| Crystal | Symmetry | Case | measured | Method | Remark | Calculated band-gap energy [eV] |
|---|---|---|---|---|---|---|
| SrNi2O3 | Cmmm | - | - | HSE06 | doubtful | 1.96 |
| In3Al2B3P8 | P222 | +2% biaxial strain in the (010) plane | - | HSE06 | - | 1.34 |
| As2 B1 Ga1 | Pmc2₁ | - | - | GW (G0W0@r²SCAN) | - | 0.80 |
| RuCo2Ir2ZnGa2 | P4mm | - | - | HSE06 | - | 0.00 |
| Fe1 Mn1 Ni1 Pt3 | P4mm | pressure: 6 GPa | - | r²SCAN-L | not the ground state | 0.00 |
| Cd2 Mg1 S1 Se2 | P3m1 | - | - | r²SCAN | - | 0.72 |
| Cu1 Ge1 La3 S7 | P6₃ | - | band gap = 2.57 eV | HSE06 | - | 2.71 |
| Cd1 O4 Sn1 Zn1 | Pmma | ε_[001] = -3%, uniaxial | - | HSE06@PBE | - | 2.16 |